PET-OMat-S (machine-learned potential) run on trigonal Pb2InPd9 (No. 164) finished: volume per atom = 17.1 A^3/atom
r2SCAN run on tetragonal CuMgBa (No. 129) finished: D(E) averaged from about 0.2 eV below to about 0.2 eV above E_F = 0.727 states/eV per atom, polycrystalline shear modulus in the Voigt-Reuss-Hill approximation = 9.50 GPa, polycrystalline Young's modulus (Hill) = 23.47 GPa, C11 = 40.97 GPa, C12 = 14.18 GPa, C13 = 10.18 GPa
rev-vdW-DF2 run on monoclinic PbGe2Cl6 (No. 12), ε_[100] = -2%, uniaxial finished: computed minimum direct band gap = 2.763 eV
HSE06 run on monoclinic Ge6Se5Te (No. 12), ε_[010] = +1%, uniaxial finished: computed band gap = 0.29 eV
BEEF-vdW run on TiPt7 (I4/mmm), +1% biaxial strain in the (001) plane, other dimensions held finished: D(E) averaged from about 0.2 eV below to about 0.2 eV above E_F = 0.979 states/eV per atom, strain energy = 4.370 meV/atom, average of the two in-plane principal stresses (tension taken as positive) = 4.415 GPa
rSCAN run on rhombohedral AuCa2O2Cl (No. 166), +2% (0001) biaxial strain, out-of-plane dimension fixed (remark: doubtful) finished: harmonic mean of the directional hole effective masses = 7.362 m_e
HSE06 run on rhombohedral BiAlO3 (R3c) finished: computed minimum direct band gap = 4.073 eV
PBEsol run on cubic CoRb3H6 (No. 225), +1.2% (111) biaxial strain finished: CBM effective mass = 0.69 m_e
r2SCAN run on tetragonal NbCoMnSi2 (No. 119), constrained to the MnCoZrSi2 lattice finished: D(E) averaged from about 0.2 eV below to about 0.2 eV above E_F = 0.485 states/eV per atom, spin polarization near the Fermi level = -31.49 %, largest local spin magnetic moment μ_spin = 3.218 μ_B
PET-OMat-S+D3(BJ) (machine-learned potential) run on rhombohedral ordered AlP0.5As0.5 (No. 166) (remark: without LO-TO splitting) finished: top zone-centre optical mode = 419 cm-1
PBEsol+SOC run on L12 GaFe3, up-up-down magnetic order finished: D(E) averaged from about 0.2 eV below to about 0.2 eV above E_F = 1.239 states/eV per atom, largest local spin magnetic moment μ_spin = 1.907 μ_B, highest atom-resolved orbital moment m_L in absolute value = 0.070 μ_B, energy difference E − E(ferromagnetic start) = 236.0 meV per Fe atom; vs experimental value: GaFe3 (Fm-3m): ordered moment 1.7 μB (for Fe)
HSE06+D3 run on S (C2/c), at 2 GPa finished: computed minimum direct band gap = 3.289 eV, harmonic mean of the directional hole effective masses = 1.550 m_e
PBEsol run on tetragonal Zr3GeO8 (No. 121), sheared by +3.6% between the [001] and [110] axes finished: strain energy = 1.462 meV/atom, shear stress component = 1.208 GPa
PBEsol run on B6As5Sb (Cm), +2% biaxial strain in the (001) plane finished: harmonic mean of the directional hole effective masses = 0.228 m_e, strain energy = 10.17 meV/atom, average of the two in-plane principal stresses (tension taken as positive) = 5.556 GPa
r2SCAN run on tetragonal PdTa4 (No. 87), external pressure of 10 GPa finished: volumetric strain = -4.329 %
HSE06 run on AuBiS (P1) finished: computed minimum direct band gap = 0.761 eV
SevenNet-0 (machine-learned potential) run on CsAgCdTe2 (I-4m2) (remark: without LO-TO splitting) finished: top zone-centre optical mode = 109 cm-1
LDA run on monoclinic Mo2As3 (No. 12), -0.8% (001) biaxial strain finished: D(E) averaged from about 0.2 eV below to about 0.2 eV above E_F = 0.413 states/eV per atom
r2SCAN run on monoclinic GaAl3In6P10 (No. 6), -4.5% (100) biaxial strain finished: volume per atom = 22.1 A^3/atom
PBEsol run on Co3Cu5 (Pmm2) finished: volume per atom = 11.0 A^3/atom
HSE06 run on trigonal RhKCsF6 (No. 156), sheared by +4.5% between the [0001] and [1-100] axes finished: computed band gap = 2.24 eV
MACE-MPA-0 (machine-learned potential) run on tetragonal ZnCdLa2Sb2O2 (No. 115) finished: bulk modulus B = 65 GPa
SCAN+rVV10 run on rhombohedral Ga2Cu2Ca2Ba (No. 166) (remark: doubtful: it includes the strain energy of another functional's geometry) finished: E_form = -0.31 eV atom⁻¹
PBEsol run on rhombohedral GaZn2La4 (No. 166) finished: C33 = 85.87 GPa, C44 = 12.70 GPa, Poisson's ratio (Hill) = 0.354, longitudinal sound velocity v_l (polycrystalline) = 3.052 km/s, v_t (polycrystal) = 1.452 km/s, Debye temperature (elastic) = 161.4 K
LDA run on cubic HfCa6S8 (No. 225) (remark: doubtful: it includes the strain energy of another functional's geometry) finished: E_form = -2.20 eV atom⁻¹
PBEsol run on orthorhombic CrScO4 (No. 63) finished: D(E) averaged from about 0.4 eV below to about 0.4 eV above E_F = 0.394 states/eV per atom, spin polarization near the Fermi level = 95.72 %, total energy with respect to the I41/amd structure = 23.93 meV/atom
PBEsol run on tetragonal HgRbCsTe (No. 129) finished: energy difference ΔE with respect to the F-43m ordered configuration = -9.259 meV/atom
PBEsol run on monoclinic Zn4IrFe (No. 12) finished: bulk modulus B = 163 GPa
PBEsol run on GaAl3N4 (P-43m) finished: lattice parameter along the a axis = 4.407 Å, calculated density = 4.011 g/cm³, avg. NN distance r_NN = 1.902 Å
MACE-MPA-0 (machine-learned potential) run on monoclinic SnGeSSe (No. 10) finished: bulk modulus B = 58 GPa
HSE06 run on tetragonal Cu3Pt2 (No. 139) finished: E_form = -0.18 eV atom⁻¹
N12 run on CuInSe2 (Ima2), Ima2 order (remark: doubtful: it includes the strain energy of another functional's geometry) finished: energy difference ΔE with respect to the P-4m2 ordered configuration = 27.19 meV/atom